Simulation summary

DFT-r2SCAN predicts that LaO8V2Y (I-4m2, No. 119) (remark: without LO-TO splitting) has a top optical phonon of 907 cm-1.
DFT-r2SCAN gives Bi2FeHf2Pt (I-42d, No. 122) (remark: without LO-TO splitting) a top optical phonon of 249 cm-1.
DFT-r2SCAN predicts that Cu2GaInSe4 (I-4, No. 82) (remark: without LO-TO splitting) has a top optical phonon of 232 cm-1.
DFT-r2SCAN predicts that AgHfVO5 (C2/c) (remark: has imaginary modes; without LO-TO splitting) has a top optical phonon of 926 cm-1.
r²SCAN+rVV10 gives GaTe (C2/m, No. 12) (remark: without LO-TO splitting) a top optical phonon of 285 cm-1. Experimentally, GaTe (monoclinic layered, C2/m) has a highest zone-centre phonon of 280 cm⁻¹ (300 K, Raman spectroscopy).
DFT-r2SCAN gives Ba2O13Zr6 (C2/m, No. 12) (remark: has imaginary modes; without LO-TO splitting) a top optical phonon of 754 cm-1.
r²SCAN+U predicts that F6Mn3S2Si (C2, No. 5) (remark: without LO-TO splitting) has a top optical phonon of 735 cm-1.
r²SCAN+rVV10 predicts that Ca3P2 (Ia-3, No. 206) (remark: without LO-TO splitting) has a top optical phonon of 303 cm-1.
r²SCAN+rVV10 gives ordered Sr0.25Ca0.75Se (Cmmm, No. 65) (remark: without LO-TO splitting) a top optical phonon of 243 cm-1.
DFT-r2SCAN gives MgO3Se (Pnma, No. 62) (remark: without LO-TO splitting) a top optical phonon of 795 cm-1.
r²SCAN+U gives double perovskite CrFeLa2O6 (P21/c, No. 14) (remark: without LO-TO splitting) a top optical phonon of 694 cm-1.
DFT-r2SCAN predicts that B6Y (Pm-3m, No. 221) (remark: without LO-TO splitting) has a top optical phonon of 1346 cm-1.
r²SCAN+U predicts that CoMnO6Se (C2/c, No. 15) (remark: without LO-TO splitting) has a top optical phonon of 719 cm-1.
DFT-r2SCAN gives K2HAsO4·6H2O (Cc) (remark: without LO-TO splitting) a top optical phonon of 3572 cm-1.
DFT-r2SCAN gives F2Ga2O4Si (Pnma, No. 62) (remark: without LO-TO splitting) a top optical phonon of 975 cm-1.
r²SCAN+rVV10 gives cubic BiRb3 (remark: has imaginary modes; without LO-TO splitting) a top optical phonon of 76 cm-1.
DFT-r2SCAN gives CsLuW2O8 (P2/c) (remark: without LO-TO splitting) a top optical phonon of 981 cm-1.
r²SCAN+rVV10 predicts that In2Se2Te (I41md, No. 109) (remark: without LO-TO splitting) has a top optical phonon of 232 cm-1.
DFT-r2SCAN gives Ni2In-type GaMnPt (remark: without LO-TO splitting) a top optical phonon of 251 cm-1.
DFT-r2SCAN predicts that GaNi2Ta (Fm-3m, No. 225) (remark: without LO-TO splitting) has a top optical phonon of 199 cm-1.
DFT-r2SCAN gives Au2Y (I4/mmm, No. 139) (remark: without LO-TO splitting) a top optical phonon of 166 cm-1.
r²SCAN+rVV10 predicts that vacancy-ordered double perovskite Cs2I6Te (remark: without LO-TO splitting) has a top optical phonon of 160 cm-1.
DFT-r2SCAN gives AgAsSSe (Pm, No. 6) (remark: without LO-TO splitting) a top optical phonon of 397 cm-1.
DFT-r2SCAN predicts that FeKS2 (C2/c, No. 15) (remark: without LO-TO splitting) has a top optical phonon of 390 cm-1.